Calculated properties

Compound; Symmetry; Case; Method; Remark; Result; experimental value
wurtzite Al0.75Sc0.25N with As on 2.08% of the anion sites; -; stress-free, one quasi-random Al36Sc12N47As cell; LDA; not checked against measurements; "lattice constant a 3.223 Å; lattice constant c 4.956 Å"; -
(Li, Nb) co-doped layered hexagonal GaN with 8.33% Li and 8.33% Nb on the cation sites, layers held flat; -; zero external stress, random alloy modelled by one Ga40Li4Nb4N48 SQS; PBEsol; not checked against measurements; "lattice constant a 3.337 Å; lattice constant c 4.672 Å"; -
anatase TiO2 with 1 La for Ti and 1 P for Ti in 8 formula units; -; lowest arrangement found, stress-free, space group P1, the ideal anatase cell's axes a ≤ b; LDA; "not checked against measurements; the anatase cell is probably only metastable; the anatase cell is partly reconstructed"; "lattice constant a 3.775 Å; lattice constant b 3.836 Å; lattice constant c 10.160 Å; volume per formula unit 36.59 Å³; largest deviation of a cell angle from 90° 4.9 degrees"; -
CaZn2Al2; I4/mmm; -; RPBE; -; "lattice constant a 4.166 Å; lattice constant c 11.5787 Å"; a = 4.127, c = 11.671 Å
anatase TiO2 with 1 Sc for Ti and 1 V for Ti in 16 formula units; -; lowest arrangement found, stress-free, space group P1, the ideal anatase cell's axes a ≤ b; PBEsol; not checked against measurements; "lattice constant a 3.778 Å; lattice constant b 3.792 Å; lattice constant c 9.543 Å; volume per formula unit 34.17 Å³; largest deviation of a cell angle from 90° 0.3 degrees"; -
NaCl-type Al0.75Sc0.25N with Lu substituting 12.5% of the cations; -; zero external stress, random alloy modelled by one Al30Sc12Lu6N48 SQS; LDA; not checked against measurements; lattice constant a 4.236 Å; -
sphalerite-structure Al0.67Sc0.33N:La (12.5 at.% of cations); -; zero external stress, random alloy modelled by one Al26Sc16La6N48 SQS; PBEsol; not checked against measurements; lattice constant a 4.666 Å; -
noncentrosymmetric orthorhombic Pca2₁ polymorph of ZrO2; -; (101)-oriented film, +3% biaxial strain; r²SCAN; not checked against measurements; "lattice constant a 5.316 Å; lattice constant b 5.224 Å; lattice constant c 5.101 Å"; -